First-principles data

[SevenNet-l3i5 (machine-learned potential)] B20 CoSi (No. 198): lowest q = 0 optical phonon frequency ν_opt (minus sign if imaginary) = 175.3 cm-1
[HSEsol] Nb4MnS8 (No. 194) (remark: not the ground state): net spin moment = 0.29 μB/atom; vs experiment: net moment 0.323 μB/atom (at 2 K, by magnetometry, on a single crystal)
[r²SCAN+rVV10] ordered WSe1.5S0.5, two-dimensional structure, +0.5% equibiaxial in-plane strain (remark: doubtful): E_vac − E_CBM = 3.97 eV
[PW91] AlB2N2P (No. 8): CBM effective mass = 0.71 mₑ
[r²SCAN] MgCd5S3Se3 (P3m1): hole effective mass mh* harmonically averaged over directions = 0.377 mₑ
[SevenNet-l3i5 (machine-learned potential)] CsPbCl3 (No. 160), -1% (0001) biaxial strain (remark: doubtful): elastic strain energy = 0.576 meV per atom, average in-plane stress (σxx + σyy)/2 (tensile > 0) = -0.247 GPa
[r²SCAN] ordered Ta0.5Nb0.5N (No. 174), +2% uniaxial deformation along [0001]: electronic density of states near the Fermi level (within about 0.4 eV) = 0.114 states/eV per atom
[r²SCAN] ordered Ge0.5Si0.5O2 (No. 65), +1% uniaxial deformation along [100]: atomic volume = 8.6 Å³ per atom
[RPBE] ZrWGe2Si2 (No. 5): electronic density of states near the Fermi level (within about 0.2 eV) = 0.236 states/eV per atom
[PBE] CdSnO3 (R32), +3% biaxial strain in the (11-20) plane: out-of-plane strain ε⊥ for the (11-20) orientation = -3.026 %
[PET-OMat-S (machine-learned potential)] ordered Ga0.8Al0.2P0.8As0.2 (No. 44), -0.8% (001) biaxial strain: elastic strain energy = 1.094 meV per atom, average in-plane stress (σxx + σyy)/2 (tensile > 0) = -1.023 GPa
[r²SCAN] CuCoV2O7 (No. 5): net spin moment = 0.00 μB/atom